PbTe2Zn in R-3m, #166 by GGA-PBEsol → lowest zone-center optical phonon frequency (negative if imaginary) 44.32 1/cm
CoMnRh6 in P-6m2, #187, under uniaxial strain of -1.2% in the [1-100] direction by GGA-PBE → atomic volume 13.5 A^3/atom
AlGaN10Sc8 in R-3m, #166 by GGA-PBE (remark: doubtful: the gap is so narrow that the bands may be inverted) → directionally averaged hole effective mass (harmonic mean) 0.530 mₑ
S4Se3Zn7 in R3m, #160, biaxial ε∥ = +1.5%, (0001) plane by PBE+D3(BJ) → calculated minimum vertical band gap 1.499 eV
Ge7Si in P3m1, -0.75% uniaxial strain along [11-20] by r²SCAN → atomic volume 22.4 A^3/atom
MgO5Zr2 in Cmcm, #63, biaxial ε∥ = +0.75%, (001) plane by GGA-PBEsol → calculated electronic band gap 4.26 eV
half-Heusler GePtTi in F-43m, #216, biaxial ε∥ = -1%, (111) plane by GGA-PBEsol → lowest zone-center optical phonon frequency (negative if imaginary) 199.8 1/cm
ordered Ga0.875Al0.125N in Cm, #8, under uniaxial strain of -0.5% in the [010] direction by LDA → directionally averaged hole effective mass (harmonic mean) 0.459 mₑ
Au2InSb3 in Imm2, #44, cell parameters taken from InGa2Sb3 by GGA-PBEsol → density of states N(E) averaged over approximately EF ± 0.2 eV 0.630 states/eV per atom
In3Pb in Cmmm, #65, cell parameters taken from In3Ga by GGA-PBE → density of states N(E) averaged over approximately EF ± 0.2 eV 0.414 states/eV per atom, ⟨vF⟩ 11.48 10⁵ m/s
AuO2Sb in R-3m, #166 by LDA (remark: doubtful: it includes the strain energy of another functional's geometry) → ΔEf -0.74 eV per atom
β-FeP4 in C2/c, -1.5% biaxial strain in the (001) plane by GGA-PBEsol → longest Fe bond length in the first coordination shell 2.292 Å, strain component in the direction normal to (001) 0.459 %
InNi2Sb in Fm-3m, #225, 2 GPa by GGA-PBEsol → calculated electronic band gap 0.00 eV
AsInMn3Ti3 in Amm2, #38 by PET-OMat-S (machine-learned potential) → ΔEf -0.13 eV per atom
CuAu-ordered GaP0.5As0.5 by GW (G0W0@LDA) → calculated minimum vertical band gap 1.844 eV [experiment: GaP0.5As0.5 (alloy, F-43m): smallest direct gap 2.04 eV (polycrystal, 1e+17 carriers per cm³, 300 K, electroreflectance)]
ordered Sn0.5Ge0.5 in R3m, #160, biaxial ε∥ = +1%, (0001) plane by GGA-PBEsol → atomic volume 29.1 A^3/atom
AgMo in Cmmm, #65, biaxial ε∥ = +2.4%, (010) plane by WC → density of states N(E) averaged over approximately EF ± 0.2 eV 0.662 states/eV per atom, ⟨vF⟩ 5.623 10⁵ m/s
B2LaV in Pnma, #62 by GGA-PBE → ΔEf -0.05 eV per atom
GaInNSb in R3m, #160 by PET-OMat-S (machine-learned potential) → atomic volume 22.4 A^3/atom
C2NbSi in P3m1, #156 by GGA-PBEsol → atomic volume 12.1 A^3/atom
C40 NbSi2 by PBE+rVV10L → calculated electronic band gap 0.00 eV [experiment: band gap 0 eV (a metal, no gap)]
CuNi2Sn in Ama2, #40, biaxial ε∥ = +1%, (001) plane by LAK → density of states N(E) averaged over approximately EF ± 0.2 eV 0.560 states/eV per atom
MgZn2-type CaCd2 by revPBE → atomic volume 26.3 A^3/atom
PdAgAl4 in P4/mmm by GGA-PBE → atomic volume 18.5 A^3/atom
hcp Nb in P63/mmc, #194 by EAM (force field) (remark: doubtful: it relaxed to a cell whose proportions differ from the given one's by over 8%) → atomic volume 18.0 A^3/atom [experiment: Nb (Im-3m): volume 17.98 Å³/atom (diffraction)]
TiO2 in Fd-3m, +3% biaxial strain in the (001) plane, other dimensions held by GGA-PBE → lowest zone-center optical phonon frequency (negative if imaginary) 133.9 1/cm, mean high-frequency relative permittivity 3.291, zero-frequency electronic refractive index (directional average) 1.814, birefringence Δn (ne − no) -0.030 [experiment: unstrained TiO2 (phase not stated): refractive index 2.7; unstrained TiO2 (rutile, P42/mnm): electronic permittivity 7, size of the birefringence 0.2869 (at 589 nm, 298 K)]
AsCd2Cl in P3m1, #156 by GGA-PBE → atomic volume 31.3 A^3/atom
Cu3In2Ni3Sb2 in Pmm2, #25, cell parameters taken from Pd3Ni3In2Sb2 by LDA → calculated electronic band gap 0.00 eV
C6Si5Sn in P3m1, #156 by GFN1-xTB (tight binding) → electron band mass 0.84 mₑ
Sb2Zn3 in Pn-3m, #224 by GGA-PBEsol → atomic volume 24.4 A^3/atom
cubic perovskite BaO3Ti, biaxial ε∥ = -1.5%, (001) plane by optB86b-vdW → electron band mass 0.56 mₑ [experiment: unstrained BaO3Ti (phase not stated): electron mass 10 m_e (smallest effective mass, slightly oxygen-deficient)]
BaSb2 in Pa-3, #205 by LDA (remark: doubtful: it includes the strain energy of another functional's geometry) → ΔEf -0.17 eV per atom